Simulation summary

We ran rev-vdW-DF2 on Pt2Al2Si [P-3m1] and found that its mean atomic volume is 15.9 Å^3/atom.
As measured, Pb2MgTeO6 (Fm-3m) has a volume of 12.72 Å³/atom (diffraction). When double perovskite Pb2MgTeO6 [R-3] is calculated with hybrid DFT (HSE06), the mean atomic volume is 12.7 Å^3/atom.
We ran DFT (r2SCAN) on ordered Hf0.25Ti0.75N [Pm-3m] and found that its mean atomic volume is 10.1 Å^3/atom.
When KGeSiH [P63mc] is calculated with DFT (r2SCAN), the mean atomic volume is 20.9 Å^3/atom.
We ran r²SCAN+rVV10 on the rubidium tantalum oxide Rb3TaO4 [I-42m] and found that its mean atomic volume is 22.1 Å^3/atom.
When half-Heusler ScRhTe is calculated with r²SCAN+rVV10, the mean atomic volume is 20.4 Å^3/atom.
We ran DFT (r2SCAN) on the platinum gold silicide PtAu3Si [Cm] and found that its mean atomic volume is 17.8 Å^3/atom.
We ran DFT (r2SCAN) on Sc4CS2 [Cmmm] and found that its mean atomic volume is 18.4 Å^3/atom.